r²SCAN shifted to the HSE06 gap run on monoclinic TlBi(CO3)2 in C2/c finished: refractive index at long wavelengths = 1.90, electronic permittivity = 3.61, refractive index at 589 nm = 1.94, birefringence at long wavelengths = 0.147, birefringence at 589 nm = 0.160, Abbe number = 32
r²SCAN+rVV10 shifted to the HSE06 gap run on SrCaCdBiAs in Cmc21 finished: refractive index at long wavelengths = 3.31, electronic permittivity = 11.0, refractive index at 589 nm = 4.00, birefringence at long wavelengths = 0.133, birefringence at 589 nm = 0.516, onset of direct absorption at 1 per μm = 1.14 eV
r²SCAN shifted to the HSE06 gap run on triclinic RbZnBP2O8 in P-1 finished: refractive index at long wavelengths = 1.56, electronic permittivity = 2.42, refractive index at 589 nm = 1.56, birefringence at long wavelengths = 0.011, birefringence at 589 nm = 0.011, Abbe number = 85
r²SCAN+rVV10 shifted to the HSE06 gap run on monoclinic C13H14BrNO3 in C2 finished: refractive index at long wavelengths = 1.69, electronic permittivity = 2.87, refractive index at 589 nm = 1.72, birefringence at long wavelengths = 0.076, birefringence at 589 nm = 0.086, Abbe number = 36
r²SCAN+rVV10 shifted to the HSE06 gap run on In3IBr2 in I4/mmm finished: refractive index at long wavelengths = 2.59, electronic permittivity = 6.70, refractive index at 589 nm = 3.08, birefringence at long wavelengths = 0.011, birefringence at 589 nm = 0.141, onset of direct absorption at 1 per μm = 1.39 eV
r²SCAN+rVV10 shifted to the HSE06 gap run on monoclinic BiMnSn2Te5 in P2_1 finished: refractive index at long wavelengths = 5.15, electronic permittivity = 26.5, refractive index at 589 nm = 4.37, birefringence at long wavelengths = 0.830, birefringence at 589 nm = 0.716, onset of direct absorption at 1 per μm = 0.46 eV
r²SCAN+rVV10 shifted to the HSE06 gap run on triclinic CsSnS3 in P-1 finished: refractive index at long wavelengths = 2.20, electronic permittivity = 4.86, refractive index at 589 nm = 2.33, birefringence at long wavelengths = 0.254, birefringence at 589 nm = 0.324, Abbe number = 12
r²SCAN shifted to the HSE06 gap run on Li2MnHf2Se6 in C2/m finished: refractive index at long wavelengths = 2.76, electronic permittivity = 7.61, refractive index at 589 nm = 3.23, birefringence at long wavelengths = 0.319, birefringence at 589 nm = 0.742, onset of direct absorption at 1 per μm = 2.00 eV
r²SCAN shifted to the HSE06 gap run on monoclinic Li3NdTm2Se6 in C2/m finished: refractive index at long wavelengths = 2.47, electronic permittivity = 6.09, refractive index at 589 nm = 2.64, birefringence at long wavelengths = 0.113, birefringence at 589 nm = 0.155, onset of direct absorption at 1 per μm = 3.44 eV
r²SCAN+U+rVV10 shifted to the HSE06 gap run on V2OF7 in Pc finished: refractive index at long wavelengths = 1.83, electronic permittivity = 3.35, refractive index at 589 nm = 1.88, birefringence at long wavelengths = 0.115, birefringence at 589 nm = 0.133, Abbe number = 20
r²SCAN shifted to the HSE06 gap run on ternary skutterudite Ge3Ir2S3 in R-3 finished: refractive index at long wavelengths = 3.35, electronic permittivity = 11.2, refractive index at 589 nm = 3.81, birefringence at long wavelengths = 0.004, birefringence at 589 nm = 0.024, onset of direct absorption at 1 per μm = 1.91 eV
r²SCAN shifted to the HSE06 gap run on monoclinic Fr2TcF7 in C2/c finished: refractive index at long wavelengths = 1.62, electronic permittivity = 2.62, refractive index at 589 nm = 1.64, birefringence at long wavelengths = 0.044, birefringence at 589 nm = 0.048, Abbe number = 51
r²SCAN+U+rVV10 shifted to the HSE06 gap run on monoclinic TiCl3 in C2/c finished: refractive index at long wavelengths = 1.93, electronic permittivity = 3.73, refractive index at 589 nm = 2.00, birefringence at long wavelengths = 0.137, birefringence at 589 nm = 0.181, onset of direct absorption at 1 per μm = 2.62 eV; vs experimental value: TiCl3 (P63/mcm): refractive index = 1.85 (at 700 nm, optical interference during film growth)
r²SCAN+U shifted to the HSE06 gap run on orthorhombic AgBiCo2F8 in Cmmm finished: refractive index at long wavelengths = 1.66, electronic permittivity = 2.76, refractive index at 589 nm = 1.69, birefringence at long wavelengths = 0.051, birefringence at 589 nm = 0.058, Abbe number = 33
r²SCAN+U shifted to the HSE06 gap run on YMn2AlO2(BO3)2 in Pc finished: refractive index at long wavelengths = 1.78, electronic permittivity = 3.18, refractive index at 589 nm = 1.81, birefringence at long wavelengths = 0.041, birefringence at 589 nm = 0.044, Abbe number = 52
r²SCAN shifted to the HSE06 gap run on Ga10Si2O19 in Cmc21 finished: refractive index at long wavelengths = 1.74, electronic permittivity = 3.04, refractive index at 589 nm = 1.77, birefringence at long wavelengths = 0.009, birefringence at 589 nm = 0.008, Abbe number = 48
r²SCAN+U+rVV10 shifted to the HSE06 gap run on monoclinic CdMn2Br6 in C2/m finished: refractive index at long wavelengths = 1.96, electronic permittivity = 3.84, refractive index at 589 nm = 2.01, birefringence at long wavelengths = 0.044, birefringence at 589 nm = 0.050, Abbe number = 28
r²SCAN+rVV10 shifted to the HSE06 gap run on monoclinic Tl3IBrF in P2_1/m finished: refractive index at long wavelengths = 2.33, electronic permittivity = 5.43, refractive index at 589 nm = 2.48, birefringence at long wavelengths = 0.129, birefringence at 589 nm = 0.172, Abbe number = 11
r²SCAN+rVV10 shifted to the HSE06 gap run on RaSn3S4 in Pm finished: refractive index at long wavelengths = 3.04, electronic permittivity = 9.26, refractive index at 589 nm = 3.68, birefringence at long wavelengths = 0.237, birefringence at 589 nm = 0.769, onset of direct absorption at 1 per μm = 1.33 eV
r²SCAN+rVV10 shifted to the HSE06 gap run on rhombohedral MgAs2Se4 in R-3m finished: refractive index at long wavelengths = 4.02, electronic permittivity = 16.1, refractive index at 589 nm = 5.34, birefringence at long wavelengths = 0.416, birefringence at 589 nm = 1.286, onset of direct absorption at 1 per μm = 1.49 eV
r²SCAN shifted to the HSE06 gap run on orthorhombic Y2NpPuO8 in Pmmm finished: refractive index at long wavelengths = 2.71, electronic permittivity = 7.34, refractive index at 589 nm = 3.61, birefringence at long wavelengths = 0.705, birefringence at 589 nm = 2.109, onset of direct absorption at 1 per μm = 1.90 eV
r²SCAN+rVV10 shifted to the HSE06 gap run on HgOsBr6 in C2/c finished: refractive index at long wavelengths = 2.43, electronic permittivity = 5.92, refractive index at 589 nm = 3.20, birefringence at long wavelengths = 0.171, birefringence at 589 nm = 0.432, onset of direct absorption at 1 per μm = 1.90 eV
r²SCAN shifted to the HSE06 gap + spin-orbit coupling run on tetragonal RaPb3F8 in I4/mmm finished: refractive index at long wavelengths = 1.76, electronic permittivity = 3.08, refractive index at 589 nm = 1.79, birefringence at long wavelengths = 0.000, birefringence at 589 nm = 0.000, Abbe number = 34
r²SCAN shifted to the HSE06 gap run on triclinic BaBi6O4(PO4)4 in P-1 finished: refractive index at long wavelengths = 2.01, electronic permittivity = 4.04, refractive index at 589 nm = 2.05, birefringence at long wavelengths = 0.049, birefringence at 589 nm = 0.054, Abbe number = 32
r²SCAN+rVV10 shifted to the HSE06 gap run on MgZnTe2 in Pmc21 finished: refractive index at long wavelengths = 2.48, electronic permittivity = 6.13, refractive index at 589 nm = 2.67, birefringence at long wavelengths = 0.020, birefringence at 589 nm = 0.024, onset of direct absorption at 1 per μm = 2.67 eV
r²SCAN shifted to the HSE06 gap run on monoclinic Ba2Cu(BO3)2 in C2/m finished: refractive index at long wavelengths = 1.80, electronic permittivity = 3.23, refractive index at 589 nm = 1.84, birefringence at long wavelengths = 0.183, birefringence at 589 nm = 0.242, Abbe number = 24
r²SCAN+rVV10 shifted to the HSE06 gap run on monoclinic C6H14N8O4S2 in C2/c finished: refractive index at long wavelengths = 1.75, electronic permittivity = 3.06, refractive index at 589 nm = 1.79, birefringence at long wavelengths = 0.368, birefringence at 589 nm = 0.407, Abbe number = 27
r²SCAN shifted to the HSE06 gap run on monoclinic AgHg2PdF8 in P2/m finished: refractive index at long wavelengths = 1.91, electronic permittivity = 3.65, refractive index at 589 nm = 2.24, birefringence at long wavelengths = 0.169, birefringence at 589 nm = 0.309, onset of direct absorption at 1 per μm = 1.92 eV
r²SCAN shifted to the HSE06 gap run on monoclinic K3Li2AuF9 in C2/m finished: refractive index at long wavelengths = 1.63, electronic permittivity = 2.67, refractive index at 589 nm = 1.84, birefringence at long wavelengths = 0.031, birefringence at 589 nm = 0.334, onset of direct absorption at 1 per μm = 2.08 eV
r²SCAN+U shifted to the HSE06 gap run on MgInVO4 in P41 finished: refractive index at long wavelengths = 1.93, electronic permittivity = 3.72, refractive index at 589 nm = 1.98, birefringence at long wavelengths = 0.046, birefringence at 589 nm = 0.063, Abbe number = 18
r²SCAN shifted to the HSE06 gap run on monoclinic Na2CeS3 in C2/m finished: refractive index at long wavelengths = 2.33, electronic permittivity = 5.45, refractive index at 589 nm = 2.62, birefringence at long wavelengths = 0.172, birefringence at 589 nm = 0.292, onset of direct absorption at 1 per μm = 2.57 eV
r²SCAN+rVV10 shifted to the HSE06 gap run on monoclinic LuSbI6 in C2 finished: refractive index at long wavelengths = 2.42, electronic permittivity = 5.85, refractive index at 589 nm = 2.65, birefringence at long wavelengths = 0.073, birefringence at 589 nm = 0.113, Abbe number = 7.1